Computed values

With r²SCAN-L, we obtain for GaAl2N3 in Cmc21 a computed band gap of 3.68 eV. In experiments on GaAl2N3 (alloy, P63mc), the band gap is 4.87 eV (film, optical transmittance and reflectance).

With r2SCAN, we obtain for LiTlS in P3m1 a lowest optical phonon at the zone centre (negative if imaginary) of 101.0 cm⁻¹, a mean electronic relative permittivity of 5.910, a long-wavelength refractive index (mean over directions) of 2.431 and a birefringence (extraordinary less ordinary index) of -0.035.